Computed values

alpha-germanium(IV) nitride by PBEsol (remark: without LO-TO splitting) → highest-frequency Γ mode without LO–TO splitting 876 1/cm; vs measured: Ge3N4 (Fd-3m): highest zone-centre phonon = 854 cm⁻¹ (polycrystal, Raman)
ordered YScAl0.5In0.5N3 [No. 10] by PBEsol → theoretical lowest direct band-gap energy E_dir 0.847 eV
ordered GeS0.25Se1.75 [No. 6] by rev-vdW-DF2 → theoretical bandgap energy 0.00 eV
ordered Sn0.25Ge0.5625Si0.1875 [No. 8], -2% biaxial strain in the (100) plane by MACE-MPA-0 (machine-learned potential) → E(ε) − E(0) 7.966 meV/atom, direction-averaged in-plane stress σip (positive for tension) -2.585 GPa
HfZrO4 [Pmmn], +1% uniaxial strain along [100] by PET-OMat-S+D3(BJ) (machine-learned potential) → E(ε) − E(0) 0.862 meV/atom, uniaxial tensile stress (negative in compression) 2.419 GPa
AsNbTe4, two-dimensional crystal by PBEsol (remark: doubtful) → electron work function 4.62 eV
InCuO (indium copper oxide) [No. 12] by LDA (remark: doubtful: it includes the strain energy of another functional's geometry) → heat of formation -0.59 eV atom⁻¹
GeHg2SnO5 [No. 156], at 1.5 GPa by r²SCAN+D3(BJ) → a 3.046 Å, c-axis lattice parameter 15.71 Å, theoretical density 8.847 g/cm^3, average nearest-neighbor distance 2.144 Å, shortest O–X distance (X in the first shell) 1.971 Å, maximum first-shell bond length around oxygen 2.410 Å
NaScPBr [R3m] by PBE → volume per atom 23.8 Å3/atom
PbS [P63/mmc] by PBEsol → Debye temperature (elastic) 210.1 K; vs measured: PbS (Fm-3m): Debye temperature = 227 K (200 K, calorimetric)
KBiTi2O6 (potassium bismuth titanium oxide) [No. 38], at 8 GPa by GLLB-SC → theoretical bandgap energy 4.56 eV; vs measured: K0.5Bi0.5TiO3 (alloy, P4mm) at ambient pressure: optical gap = 3.01 eV (ceramic, direct, (αhν)^2 plot, UV-visible Tauc plot)
LiAgF2 (lithium silver fluoride) [No. 166], -2% uniaxial strain along [1-100] by PBE+D3(BJ) → theoretical lowest direct band-gap energy E_dir 3.012 eV
TaTiN2 (tantalum titanium nitride) [No. 44] by PBE → bulk elastic modulus 291 GPa
zincblende gallium(III) nitride by LDA → heat of formation -0.98 eV atom⁻¹; vs measured: GaN (P63mc): formation enthalpy = -37.7 kcal/mol (N2 equilibrium pressure)
stannite-type silver zinc tin sulfide by HSE06@PBE → theoretical lowest direct band-gap energy E_dir 1.302 eV
gold monobromide (AuBr), two-dimensional crystal by r2SCAN → valence band maximum below the vacuum level 5.56 eV